Simulation summary

With PBE+D3(BJ), we obtain for WMoSe2Te2 [No. 187] (+0.5% biaxial strain in the (0001) plane) a strain-induced change in total energy of 0.595 meV atom⁻¹ and a mean in-plane normal stress in the tension-positive convention of 0.943 GPa.
Calculations on intermetallic NbW2Mo [No. 47] (-0.5% biaxial strain in the (001) plane) with PW91 yield a theoretical band gap Eg of 0.0 eV.
Calculations on SbFeO3 [R3m] (+1.5% uniaxial strain along [0001]) with HSE06 yield a largest on-site spin moment of 4.135 Bohr magnetons.
Calculations on MoFe2B4 [Immm] (+2.25% biaxial strain in the (100) plane) with PET-OMat-S (machine-learned potential) yield a mean atomic volume of 9 Å³ per atom. When unstrained MoFe2B4 (Immm) is measured, the volume is 8.47 Å³/atom (diffraction).